Computed values

Crystal, Symmetry, Theory, Remark, Result, lab value
As2Te2Se, R-3m, HSE06+D3, -, calculated Eg^dir 0.70 eV; calculated fundamental gap including spin–orbit effects 0.38 eV; density 6.52 g/cm3; energy relative to the most stable decomposition products -7 meV per atom, As2Te2Se (amorphous): optical gap = 0.89 eV (optical absorption edge)
pyrochlore Y2Mn2O7, -, HSE06 hybrid DFT, -, calculated Eg^dir 2.71 eV, -
Gd3Si2O8Br, Ima2, HSE06 hybrid DFT, -, calculated Eg^dir 5.66 eV, -
AgMg2GaTe4, I-42m, HSE06 hybrid DFT, -, calculated Eg^dir 2.13 eV, -
ordered MgTe0.25Se0.75, P-43m, HSE06 hybrid DFT, -, calculated Eg^dir 3.02 eV; calculated fundamental gap including spin–orbit effects 2.82 eV, -
CuAl7W12O48, P1, PBE0, -, calculated Eg^dir 3.26 eV; density 5.05 g/cm3; energy relative to the most stable decomposition products 23 meV per atom, -
half-Heusler YNiSb, -, HSE06 hybrid DFT, -, calculated Eg^dir 1.54 eV, -
KDyTiO4, Pbcm, HSE06 hybrid DFT, 4f levels left out, calculated Eg^dir 4.03 eV; calculated fundamental gap including spin–orbit effects 4.03 eV, -
Ba4Zr3O10, I4/mmm, HSE06 hybrid DFT, -, calculated Eg^dir 4.89 eV, -
α-Ga2O3, R-3c, HSE06 hybrid DFT, -, calculated Eg^dir 4.95 eV, smallest direct gap = 5.3 eV (α (corundum))
Er2SiBr2, P-3m1, HSE06 hybrid DFT, 4f levels left out, calculated Eg^dir 0.77 eV, -
LiTl3O2, P-1, HSE06 hybrid DFT, -, calculated Eg^dir 1.39 eV, -
Hg2ZnTe3, Imm2, r2SCAN+rVV10, -, calculated Eg^dir 0.16 eV; calculated fundamental gap including spin–orbit effects 0.00 eV, -
BaHf7IrO16, P1, r2SCAN0, -, calculated Eg^dir 3.83 eV; density 9.61 g/cm3; energy relative to the most stable decomposition products 135 meV per atom, -
InNbO3, P1, HSE06 hybrid DFT, -, calculated Eg^dir 1.65 eV; calculated fundamental gap including spin–orbit effects 1.12 eV; density 5.64 g/cm3; energy relative to the most stable decomposition products 69 meV per atom, -
CaTi2SnO6, Pmn21, HSE06 hybrid DFT, -, calculated Eg^dir 2.17 eV; calculated fundamental gap including spin–orbit effects 2.17 eV; density 4.89 g/cm3; energy relative to the most stable decomposition products 111 meV per atom, -
Y2Zr2O7, Fd-3m, HSE06 hybrid DFT, -, calculated Eg^dir 4.43 eV, -
Sr3Sn2O7, Cmcm, r2SCAN meta-GGA, -, calculated Eg^dir 3.26 eV, -
Zr2ON2, C2/m, HSE06 hybrid DFT, -, calculated Eg^dir 3.16 eV; calculated fundamental gap including spin–orbit effects 2.90 eV; density 6.25 g/cm3; energy relative to the most stable decomposition products 65 meV per atom, -
K2DyCl5, Pnma, HSE06 hybrid DFT, 4f levels left out, calculated Eg^dir 6.47 eV, -
ordered PbHf0.5Zr0.5O3, Cm, HSE06 hybrid DFT, -, calculated Eg^dir 3.69 eV, -
In2Se2S, R3m, HSE06 hybrid DFT, -, calculated Eg^dir 1.59 eV; calculated fundamental gap including spin–orbit effects 1.43 eV, -
monoclinic Cu2GeS3, -, HSE06+D3, -, calculated Eg^dir 1.51 eV; calculated fundamental gap including spin–orbit effects 1.50 eV; density 4.60 g/cm3; energy relative to the most stable decomposition products -30 meV per atom, "band gap = 1.65 eV (powder, 295 K, quantum-efficiency edge), band gap = 1.59 eV (exciton photoluminescence), density = 4.36 g/cm³"
Zn2GaPN4, Pmn21, HSE06 hybrid DFT, -, calculated Eg^dir 3.65 eV, -
In4S5, C2/m, HSE06 hybrid DFT, -, calculated Eg^dir 2.20 eV, -
TlPt2Se3, P-3m1, HSE06 hybrid DFT, -, calculated Eg^dir 0.88 eV; calculated fundamental gap including spin–orbit effects 0.50 eV, -
SrSiN2, P21/c, HSE06 hybrid DFT, -, calculated Eg^dir 4.27 eV; calculated fundamental gap including spin–orbit effects 4.12 eV, "band gap = 4.2 eV (powder, diffuse reflectance)"
PbTi2O6, C2/m, B3LYP, -, calculated Eg^dir 2.76 eV; calculated fundamental gap including spin–orbit effects 2.48 eV; density 5.99 g/cm3; energy relative to the most stable decomposition products 53 meV per atom, -
Cs3Mo2N5, I41, HSE06 hybrid DFT, -, calculated Eg^dir 2.51 eV, -
CuZn2GaTe4, I-42m, HSE06 hybrid DFT, -, calculated Eg^dir 1.68 eV; density 5.67 g/cm3; energy relative to the most stable decomposition products 3 meV per atom, -
Ga2AlAsTe3, Cc, HSE06 hybrid DFT, -, calculated Eg^dir 1.54 eV; calculated fundamental gap including spin–orbit effects 1.24 eV; density 5.09 g/cm3; energy relative to the most stable decomposition products 23 meV per atom, -
Sn4(C2O4)(PO4)2, P21/c, HSE06 hybrid DFT, -, calculated Eg^dir 3.29 eV; calculated fundamental gap including spin–orbit effects 3.29 eV, -